Ru3Sn7 (Im-3m): calculated and measured properties

Lattice constant a
- experiment: 9.351 Å (Ir3Sn7 type (D8f))
- experiment: 9.35 Å (D8f)
- experiment: 9.353 Å (293 K, diffraction)
- calculated, vdW-DF3-opt2: 9.413 Å
- calculated, revPBE: 9.521 Å
- calculated, OFR2: 9.354 Å
- calculated, r2SCAN meta-GGA: 9.402 Å
- calculated, PBE+D3: 9.369 Å
- calculated, DFT (PBE): 9.472 Å
- calculated, SCAN: 9.352 Å
- calculated, DFT (PBEsol): 9.341 Å
- calculated, HSE06 hybrid DFT: 9.327 Å
- calculated, vdW-DF2: 9.816 Å
- calculated, PBE0: 9.34 Å
- calculated, HSEsol: 9.266 Å
- calculated, rVV10: 9.57 Å
- calculated, DFT-LDA: 9.271 Å